Simulation summary

compound & symmetry & case & functional & result & experiment \\
\hline
HfSnC2O8 & I-4m2, no. 119 & at 1.5 GPa & DFT-PBEsol & volume 9.2 Å³ per atom & - \\
B1 potassium bromide & - & - & r2SCAN0 & calculated smallest direct gap 6.768 eV & band gap = 7.4 eV \\